{"formula": "Fr2Na3ICl4", "sg": "Cm, No. 8", "xc": "PET-MAD-S 1.6 (machine-learned potential)", "bulk modulus [GPa]": 17}
{"formula": "Rb2SnH6", "sg": "P-3m1, No. 164", "case": "at the lattice parameters of K2SnH6", "xc": "r2SCAN", "lowest optical phonon at the zone centre (negative if imaginary) [cm⁻¹]": 85.43}
{"formula": "CH4", "sg": "I-43m, No. 217", "xc": "HSE06+D3", "remark": "doubtful: two programs disagree under rVV10", "lattice constant a [Å]": 4.546}
{"formula": "Sc2PN", "sg": "R-3m, No. 166", "xc": "r2SCAN", "energy of formation [eV per atom]": -1.75}
{"formula": "TiPd2In", "sg": "Fm-3m, No. 225", "xc": "PBEsol", "density of states within about 0.2 eV of the Fermi level [states/eV per atom]": 0.832, "mean Fermi velocity [10⁵ m/s]": 2.965, "shear modulus (Hill average) [GPa]": 30.92, "Young's modulus (Hill average) [GPa]": 87.27, "elastic constant C11 [GPa]": 173.6, "elastic constant C12 [GPa]": 158.3}
{"formula": "MnRuPtAl", "sg": "F-43m", "xc": "PBEsol", "remark": "without LO-TO splitting", "top optical phonon [cm⁻¹]": 307}
{"formula": "Ca2MgSe3", "sg": "Immm", "xc": "MACE-MPA-0 (machine-learned potential)", "shear modulus (Hill average) [GPa]": 32.56, "Young's modulus (Hill average) [GPa]": 80.60, "Poisson's ratio (Hill average)": 0.238, "longitudinal speed of sound in a polycrystal [km/s]": 4.984, "transverse speed of sound in a polycrystal [km/s]": 2.924, "elastic Debye temperature [K]": 330.9}
{"formula": "rhombohedral KNbO3", "sg": "R3m, No. 160", "case": "under uniaxial strain of +1.5% in the [11-20] direction", "expt.": "unstrained KNbO3 (P4mm): volume 12.98 Å³/atom (diffraction)", "xc": "BLYP", "volume [Å³ per atom]": 14.0}